layered perovskite Sr2TiO4, +1% uniaxial deformation along [100] by rigid-ion Morse (force field) => E_strain 0.591 meV/atom, uniaxial stress σ (positive in tension) 1.350 GPa
InGa3P3Sb (Pmm2) by GGA-PBE => cell length a 4.061 angstrom, b-axis length 8.249 angstrom, c lattice constant 5.767 angstrom, volumetric mass density 4.630 g cm⁻³, ⟨dNN⟩ 2.455 angstrom, minimum distance from P to its nearest neighbors 2.392 angstrom
rhombohedral Zn3GaAlO6 (zinc gallium aluminum oxide) (R3m), uniaxial [0001] strain of +3%, laterally clamped by GGA-PBEsol => ⟨dNN⟩ 1.959 angstrom, minimum distance from O to its nearest neighbors 1.822 angstrom, largest O–ligand distance in the first coordination shell 2.073 angstrom
rhombohedral ordered Ge0.25Si0.75 (R3m), biaxially strained by -0.75% in the (0001) plane by DFT-LDA (remark: without LO-TO splitting) => highest Γ-point phonon frequency 510 cm^-1; vs measured: Ge0.25Si0.75 (diamond-type random alloy, Fd-3m): highest zone-centre phonon = 502 cm⁻¹ (film, 300 K, Raman scattering)
orthorhombic Sc2Os3Co2C4 (scandium osmium cobalt carbide) (Pbam) by GGA-PBE => maximum local spin moment 0.000 Bohr magnetons
tetragonal GeO2 (I4_1/amd) by GGA-PBEsol (remark: without LO-TO splitting) => highest Γ-point phonon frequency 797 cm^-1; vs measured: GeO2 (rutile, P42/mnm): highest zone-centre phonon = 870 cm⁻¹ (B2g Raman)
monoclinic CuCrO2 (copper chromium oxide) (C2/m) by rev-vdW-DF2 => theoretical energy band gap 1.21 eV; vs measured: CuCrO2 (R-3m): band gap = 3.2 eV
orthorhombic KLaSn2O6 (potassium lanthanum tin oxide) (Amm2), biaxially strained by +2% in the (010) plane by PET-OMat-S (machine-learned potential) => volume 14.3 Å^3/atom
B1 InN, with the lattice vectors of HfN by PET-MAD-S 1.6 (machine-learned potential) => B0 277 GPa; vs measured: unstrained InN (Fm-3m): bulk modulus = 170 GPa
orthorhombic Ca3SiSe (Imma), -3% biaxial (001) strain at constant perpendicular cell length by MACE-MPA-0+D3(BJ) (machine-learned potential) (remark: without LO-TO splitting) => highest Γ-point phonon frequency 281 cm^-1
orthorhombic ordered Hf0.25Zr0.75O2 (Amm2), biaxially strained by -1% in the (001) plane by HSE06@PBE => theoretical energy band gap 6.26 eV
Co2Ni2VSi3 (Pm) by RPBE => ΔHf -0.35 eV per atom
monoclinic RuNiGeSi (P2_1), -1% uniaxial deformation along [010] by PET-OMat-S (machine-learned potential) => volume 13.0 Å^3/atom
In4Se3S (P3m1) by PBE+D3(BJ) => ΔHf -0.51 eV per atom
Li2MnV3O8 (R3m) by HSE => magnetization M 0.57 μB per atom
Pb2TiSnO6 (P4/mmm), on the lattice of Ca2TiSnO6 by GGA-PBE (remark: doubtful) => average electron effective mass 0.69 mₑ